First-principles data

ordered MgGe0.5Si0.5O3 (R3, no. 146), Al substituting for Ge, on 1 of 4 sublattice sites by PBE → lattice parameter a 4.901 Å, lattice constant c 13.73 Å, average distance from the dopant site to its 6 nearest neighbors 1.925 Å, change in average atomic volume -0.288 %
rutile zinc fluoride by r2SCAN → lattice parameter a 4.707 Å, lattice constant c 3.137 Å [observed: a = 4.7, c = 3.13 Å (rutile)]
MoCaBa2O6 (I4/m, no. 87), F substituting for O (6-fold site), x_F = 8.33% by LDA → lattice parameter a 5.852 Å, lattice constant c 8.286 Å, average nearest-neighbor distance at the doped site 2.161 Å, change in average atomic volume 0.793 %
VWO4 (Cmmm, no. 65) by PBE → lattice parameter a 6.647 Å, b-axis length 6.855 Å, lattice constant c 2.866 Å, density 7.598 g/cc, mean nearest-neighbour distance 1.969 Å, shortest interatomic contact 1.935 Å
LaCsS2 (R-3m, no. 166) by PBEsol → lattice parameter a 4.285 Å, lattice constant c 23.78 Å, density 4.426 g/cc, mean nearest-neighbour distance 3.041 Å, average distance between La and its 6 nearest neighbours 2.890 Å [observed: a = 4.306, c = 24.08 Å (α-NaFeO2 type, X-ray diffraction)]
Mo5B2Si (Fmmm, no. 69), P substituting for B, on 1 of 8 sublattice sites by PBEsol → lattice parameter a 8.605 Å, b-axis length 8.512 Å, lattice constant c 11.00 Å, average distance from the dopant site to its 9 nearest neighbors 2.419 Å, change in average atomic volume 1.598 %
hexagonal GST124 (R-3m, no. 166) by PBE → lattice parameter a 4.324 Å, lattice constant c 39.45 Å, density 6.447 g/cc, mean nearest-neighbour distance 3.022 Å, shortest interatomic contact 2.988 Å [observed: a = 4.25, c = 41 Å (trigonal), density 6.467 g/cm³ (stable, layered, calculated from lattice parameters)]
Ge7Si3 (Cm), In substituting for Si (site 3 of 3), 1 in 9 by PBEsol → lattice parameter a 6.918 Å, b-axis length 3.998 Å, lattice constant c 16.37 Å, average distance from the dopant site to its 4 nearest neighbors 2.568 Å, change in average atomic volume 1.747 %
NbSc (P-6m2, no. 187) by PBE → lattice parameter a 3.065 Å, lattice constant c 5.059 Å, density 5.564 g/cc, mean nearest-neighbour distance 3.065 Å, shortest interatomic contact 3.065 Å
C54 Al2Ru, Si substituting for Al, x_Si = 3.12% by r2SCAN → lattice parameter a 4.700 Å, b-axis length 7.978 Å, lattice constant c 8.778 Å, average distance from the dopant site to its 10 nearest neighbors 2.613 Å, change in average atomic volume -0.211 %
ordered In0.5Al0.25Ga0.25Sb0.75As0.25 (P1, no. 1), Sn substituting for In (next to 1 As and 3 Sb), on 1 of 8 sublattice sites by r2SCAN → lattice parameter a 4.428 Å, b-axis length 7.654 Å, lattice constant c 7.660 Å, average distance from the dopant site to its 4 nearest neighbors 2.795 Å, change in average atomic volume 1.021 %
ordered Sc0.5In0.5N (C2, no. 5), Zr substituting for Sc (site 1 of 3), on 1 of 9 sublattice sites by PBE → lattice parameter a 5.677 Å, b-axis length 9.796 Å, lattice constant c 5.676 Å, average distance from the dopant site to its 6 nearest neighbors 2.264 Å, change in average atomic volume 0.593 %
AlAsO4 (aluminum arsenate) (I-4, no. 82) by PBE → lattice parameter a 5.171 Å, lattice constant c 7.635 Å, density 2.699 g/cc, mean nearest-neighbour distance 1.725 Å, average distance between As and its 4 nearest neighbours 1.716 Å [observed: AlAsO4 (trigonal, P3121): density 3.36 g/cm³ (293 K, X-ray density)]
Si3Ge2Sn (P3m1, no. 156) by PBEsol → lattice parameter a 4.032 Å, lattice constant c 9.893 Å, density 4.152 g/cc, mean nearest-neighbour distance 2.418 Å, minimum interatomic distance excluding H atoms 2.347 Å
TiO2 (titanium dioxide) (I41/amd, no. 141), Al substituting for Ti, +2.4% (001) epitaxial strain, dopant fraction 1/8 by PBEsol → lattice parameter a 6.042 Å, lattice constant c 7.912 Å, average distance from the dopant site to its 4 nearest neighbors 1.762 Å, change in average atomic volume -1.412 %
CrB-type scandium monosilicide (Cmcm, no. 63) by PBEsol → lattice parameter a 3.950 Å, b-axis length 9.824 Å, lattice constant c 3.638 Å, density 3.436 g/cc, mean nearest-neighbour distance 2.584 Å, shortest interatomic contact 2.425 Å [observed: a = 3.988, b = 9.882, c = 3.659 Å (powder, experimental cell quoted from ICSD 42946, on the paper's own axes), density 3.363 g/cm³ (X-ray)]
AuCu3-type Sn3Y by r2SCAN → lattice parameter a 4.697 Å [observed: a = 4.667 Å (experimental value quoted from Kawashima et al.)]
HfSnO4 (Cmmm) by PBEsol → lattice parameter a 6.772 Å, b-axis length 6.824 Å, lattice constant c 3.197 Å
1T-tantalum diselenide (P-3m1, no. 164), -2.25% biaxial strain in the (0001) plane by PBE+D3(BJ) → lattice parameter a 3.361 Å, lattice constant c 6.226 Å [observed: unstrained TaSe2 (1T, P-3m1): a = 3.477, c = 6.272 Å]
CuNiSe2S2 (P2/m, no. 10) by PBEsol → lattice parameter a 4.789 Å, b-axis length 3.636 Å, lattice constant c 5.730 Å, density 5.731 g/cc, mean nearest-neighbour distance 2.283 Å, conventional-cell β 90.62 deg
ordered Ge0.125Si0.875 (P-43m, no. 215) by PBE → lattice parameter a 5.508 Å
ordered Ga0.75Al0.25Sb (P3m1, no. 156), Sn substituting for Sb (site 2 of 4), x_Sn = 25% by r2SCAN → lattice parameter a 4.303 Å, lattice constant c 14.50 Å, average distance from the dopant site to its 4 nearest neighbors 2.671 Å, change in average atomic volume 0.092 %
RuB2-type osmium diboride by PBEsol → lattice parameter a 2.868 Å, b-axis length 4.678 Å, lattice constant c 4.069 Å, density 12.89 g/cc, mean nearest-neighbour distance 1.937 Å, shortest interatomic contact 1.820 Å [observed: a = 4.684, b = 2.871, c = 4.075 Å (on the paper's own axes), density 12.83 g/cm³ (orthorhombic, theoretical density)]
ordered In0.75Ga0.25As0.5Sb0.5 (Cm, no. 8) by PBE → lattice parameter a 7.695 Å, b-axis length 4.454 Å, lattice constant c 14.78 Å, density 5.377 g/cc, mean nearest-neighbour distance 2.670 Å, average distance between Ga and its 4 nearest neighbours 2.659 Å
Fe3CoNi8 (Cmmm) by PBE → lattice parameter a 4.997 Å, b-axis length 14.97 Å, lattice constant c 3.568 Å
SnHfSi2O8 (I-4m2, no. 119) by PBEsol → lattice parameter a 6.548 Å, lattice constant c 6.009 Å, density 6.205 g/cc, mean nearest-neighbour distance 1.713 Å, average distance between Hf and its 8 nearest neighbours 2.171 Å
ordered W0.25Mo0.75S0.75Se1.25 (P3m1, no. 156), As substituting for Se (site 3 of 5), x_As = 20% by PBE+D3(BJ) → lattice parameter a 3.210 Å, lattice constant c 24.87 Å, average distance from the dopant site to its 3 nearest neighbors 2.572 Å, change in average atomic volume -1.494 %
orthorhombic SnAg3, In substituting for Sn, x_In = 25% by PBE → lattice parameter a 4.840 Å, b-axis length 6.068 Å, lattice constant c 5.255 Å, average distance from the dopant site to its 12 nearest neighbors 3.007 Å, change in average atomic volume -0.683 %
LuScSbBi (R3m, no. 160) by PBE → lattice parameter a 4.283 Å, lattice constant c 21.01 Å
RuScP (P-62m, no. 189), Hf substituting for Sc, x_Hf = 16.7% by PBE → lattice parameter a 6.538 Å, lattice constant c 3.657 Å, average distance from the dopant site to its 11 nearest neighbors 2.822 Å, change in average atomic volume 0.082 %
cubic cobalt diselenide, Cl substituting for Se, x_Cl = 12.5% by PBE → lattice parameter a 5.850 Å, average distance from the dopant site to its 4 nearest neighbors 2.527 Å, change in average atomic volume 0.138 %
PbAs2O6 (P-31m, no. 162), Ti substituting for As, on 1 of 6 sublattice sites by r2SCAN → lattice parameter a 4.963 Å, lattice constant c 5.295 Å, average distance from the dopant site to its 6 nearest neighbors 1.962 Å, change in average atomic volume -1.457 %